| Formula | Symmetry | System | Method | Remark | Result | experiment |
|---|---|---|---|---|---|---|
| ordered Mg0.5Zn0.5O | R-3m, rhombohedral | -3% biaxial strain in the (0001) plane | r²SCAN | - | mean electronic relative permittivity 3.659 | - |
| SrB6 | Pm-3m | on the lattice of LaB6 | SCAN | - | calculated band gap 0.0 eV | unstrained SrB6 (cubic hexaboride, Pm-3m): band gap = 1.15 eV (single crystal, ARPES) |
| stishovite (silica) | - | -3% uniaxial strain along [100] | GW (G0W0 from PBE) | - | calculated smallest direct gap 8.126 eV | unstrained SiO2 (P42/mnm): optical gap = 8.75 eV (single crystal, 290 K, optical absorption threshold) |
| GeScSbTe4 | I-4m2 | +1.5% uniaxial strain along [001], other dimensions held | MACE-MPA-0 (machine-learned potential) | - | energy relative to the unstrained cell 1.640 meV/atom; uniaxial stress, positive in tension 1.097 GPa | - |
| ordered Mg0.25Zn0.75O | Cm, monoclinic | -1.2% biaxial strain in the (100) plane | r²SCAN | - | energy relative to the unstrained cell 2.352 meV/atom; mean in-plane stress, positive in tension -2.689 GPa | - |
| Se8 Ta3 W1 | Imm2, orthorhombic | - | SevenNet-0 (machine-learned potential) | doubtful: it includes the strain energy of another functional's geometry | formation energy -0.8 eV/atom | - |
| B6O (boron suboxide) | R-3m, rhombohedral | -3% uniaxial strain along [0001] | r²SCAN | - | mean electron effective mass 0.33 m_e | - |
| ordered NiSe0.5S0.5 | P-6m2, hexagonal | +3% uniaxial strain along [1-100], other dimensions held | GGA-PBE | - | mean distance to the nearest neighbour 2.434 Å; shortest distance from S to its first shell of neighbours 2.417 Å; longest distance from S to its first shell of neighbours 2.494 Å | - |